First-principles data

We ran GW (G0W0 from r²SCAN) on Zn2TaN3 (space group No. 36) (start: r²SCAN) and found that its calculated electronic band gap is 3.65 eV. Experimentally, Zn2TaN3 (alloy, P63mc) has a band gap of 2.4 eV (film, UV-Vis absorption).
When ordered CuGaTe0.5S1.5 (space group No. 5) is calculated with DFT-r2SCAN, the highest principal lattice thermal conductivity (LTC) at 300 K from an r2SCAN phonon BTE calculation is 8.62 W/m-K and the increase in κ_L from natural abundance to isotopically pure at 300 K in r2SCAN is 0.94 %.
When kesterite Ag2ZnSiSe4 (gap: own, wavelength: 589, thickness: 500) is calculated with r²SCAN with independent particles and r²SCANh's gap, at long wavelengths, the long-wavelength refractive index (IPA) is 2.569 and the static birefringence Δn (IPA) is 0.055.
When Ta2Pd (space group Fmmm) is calculated with DFT-r2SCAN, the shear modulus G is 65 GPa and the elastic modulus is 176 GPa.
When MgGe2O5 (space group No. 55) is calculated with DFT-r2SCAN, the magnetic moment per atom is 0.00 μB per atom.
When Na7SbO6 (space group R3) is calculated with r²SCANh, the calculated electronic band gap is 3.43 eV.
We ran DD-r²SCANH with spin-orbit coupling on CuAsO4 (space group No. 15) and found that its calculated electronic band gap is 3.21 eV.
We ran DFT-r2SCAN on VAl12 (space group No. 204) and found that its calculated electronic band gap is 0.00 eV.
We ran r²SCAN+rVV10 on TmMoO4F(10-2) surface (space group No. 14) (remark: 4f levels left out) and found that its VBM depth below vacuum is 7.96 eV.
When K2SnO3 (potassium metastannate) (space group No. 62) is calculated with r²SCAN, averaged at 300 K, over all directions, the average hole effective mass is 6.28 mₑ.
When CuAl2-type Ta2Ni is calculated with r²SCAN+rVV10, the ρ is 15.19 g/cm^3, the energy above the convex hull of competing phases is -58 meV/atom, the atomisation energy per atom is 7.45 eV/atom and the density of states at the Fermi energy is 0.84 per eV per atom.
When Hf4SiN2 (space group No. 63) is calculated with DFT-r2SCAN, the plasma frequency anisotropy ω_p,mid/ω_p,max along the principal axes is 0.76, the solar-weighted absorptance of a planar surface is 46 %, the luminous transmittance in daylight (10 nm film) is 27 %, the LSPR quality factor −ε′/ε″ (λ = 532 nm) is 0.0185, the optical reflectance for 532 nm light is 50 % and the difference in %R between polarizations (λ = 532 nm) is 4 points.
When BaInAs(001) surface (space group No. 129) is calculated with r²SCAN+rVV10, the E_vac − E_F is 3.02 eV.
We ran DFT-r2SCAN on β-thorium disilicide(10-10) surface and found that its E_vac − E_F is 4.39 eV.
When LaY3Se4 (space group No. 194) is calculated with DFT-r2SCAN, the intrinsic resistivity at 300 K is 69.8 μΩ-cm.
We ran DFT-PBEsol on KTa3S6 (space group No. 189) (wavelength: 555, thickness: 200) and found that its minimum principal-axis plasma energy ħω_p,min is 0.13 eV, its plasma frequency anisotropy ω_p,mid/ω_p,max along the principal axes is 1, its optical transmission window width above the lowest-energy plasmon is 1.17 eV, its optical reflectance for 555 nm light is 24 %, its LSPR quality factor −ε′/ε″ (λ = 555 nm) is 0.00 and its CIELAB lightness is 56.3.
When AgCuCdSiSe4 (space group I-4) (temperature: 300, mass of: Se, mass: 127.6) is calculated with Boltzmann equation in r²SCAN, with Se's mass set to 127.6, the Tr(κ_ph)/3 at T = 300 K from the phonon Boltzmann equation at the r2SCAN level, with one atomic species assigned a different mass is 1.17 W/m-K, the phonon thermal conductivity κ_ph in the highest-κ direction at 300 K, from the Boltzmann equation with r2SCAN and a modified mass for one element is 1.27 W/m-K, the lattice thermal conductivity along the least conductive direction at 300 K (BTE, r2SCAN, one element's atomic mass modified) is 0.99 W/m-K, the ratio of κ_ph along the most conductive direction to that along the least conductive at 300 K with one element assigned a different mass (Boltzmann transport, r²SCAN meta-GGA) is 1.28, the mean phonon thermal conductivity of the isotopically pure crystal at 300 K from the Boltzmann transport equation in r2SCAN, with the mass of one element altered is 1.20 W/m-K and the average phonon linewidth-to-frequency ratio at 300 K from the r2SCAN Boltzmann transport equation with the mass of one element modified is 3.97 %.
We ran strained cells' stresses (r²SCAN) on SrIn2N2 (space group No. 166) and found that its P-wave modulus M as provided to AMSET is 180 GPa.
We ran r²SCAN+rVV10 on Ti3GeO8 (space group No. 21) and found that its heat of formation is -2.97 eV/atom.
We ran r²SCAN+rVV10, from the optical spectrum on ScMg2Sn (space group P4/mmm) and found that its intraband plasma frequency is 4.63 eV.
We ran r²SCAN+rVV10 on K2ZrTeO6 (space group Fm-3m) and found that its bulk modulus B_0 is 173 GPa.
We ran r²SCAN, from the Fermi surface on epsilon-NiIn (space group P6/mmm) and found that its directionally averaged Drude plasma energy is 5.15 eV.
When anti-K2NiF4-type Ca4As2O is calculated with r²SCAN+rVV10, the calculated electronic band gap is 1.54 eV.
When NaAlH4 (sodium tetrahydroaluminate) (space group No. 88) (temperature: 300) is calculated with Boltzmann equation in PET-OMat, on a structure that the potential relaxed and DFT didn't, the direction-averaged lattice thermal conductivity at 300 K from the phonon BTE with a machine-learning interatomic potential is 2.13 W/m-K, the phonon thermal conductivity in the direction of highest conductivity at 300 K from Boltzmann transport calculations with an ML potential is 2.30 W/m-K, the phonon thermal conductivity κ_ph in the direction where it is lowest, from the Boltzmann equation with an ML potential at 300 K is 1.77 W/m-K, the anisotropy factor κ_lat(max)/κ_lat(min) at T = 300 K from the BTE with MLIP force constants is 1.30, the isotopically pure mean κ_L at 300 K (MLIP, BTE) is 2.13 W/m-K and the average phonon broadening relative to mode frequency at 300 K from the BTE with a machine-learning force field is 4.00 %.